DFT results

Ba3Nb2VO9 [P-3m1, trigonal]; PBE+U; average volume per atom 14.2 Å³ per atom
pyrochlore Gd2Sn2O7, (001) biaxial strain, ε = -4.5%; DFT-PBE; largest on-site spin moment 6.771 μ_B; strain energy per atom 59.53 meV atom⁻¹; average in-plane stress (tensile positive) -16.23 GPa [expt.: unstrained Gd2Sn2O7 (pyrochlore, Fd-3m): ordered moment = 6 μB (for Gd, 0.1 K, powder neutron diffraction)]
Zn3CdSn2O8 [Pm, monoclinic], uniaxial strain ε = -3.6% along [001]; AM05; orientationally averaged effective hole mass (harmonic average) 1.350 m0
Cd8SnSiGe2 [I4/mmm]; DFT (LDA); near-Fermi-level density of states (DOS, window half-width ≈ 0.4 eV) 0.258 states/eV per atom
Ag12Sn3Sb [Pmm2, orthorhombic]; DFT-PBEsol; average volume per atom 18.3 Å³ per atom
BaSrZr2O6 [P4/mmm], at 1.5 GPa; DFT (r2SCAN); a-axis lattice constant 5.893 Å; c-axis length 4.165 Å; density ρ 5.780 g/cm³; mean nearest-neighbor separation 2.254 Å; minimum distance from Ba to its nearest neighbors 2.946 Å; longest Ba bond length in the first coordination shell 2.963 Å
TiMoSe2Te2 [P-6m2, hexagonal]; rev-vdW-DF2; near-Fermi-level density of states (DOS, window half-width ≈ 0.2 eV) 0.448 states/eV per atom
Na4CuPdF8 [P-1, triclinic], (100) biaxial strain, ε = -0.8%; DFT (r2SCAN); largest on-site spin moment 0.762 μ_B
FeNbSe4 [P-6m2, hexagonal], (0001) biaxial strain, ε = +2.4%; DFT (LDA); net magnetic moment μ 0.26 μ_B/atom
Ga4N3P [P-43m, cubic], in the Al4N3P lattice; DFT (r2SCAN); calculated Eg 0.18 eV
RbGeI3 [Pm-3m]; DFT (r2SCAN); average volume per atom 40.9 Å³ per atom [expt.: volume = 43.07 Å³/atom (diffraction)]
KVO3 [Pbcm]; DFT (r2SCAN); largest on-site spin moment 0.000 μ_B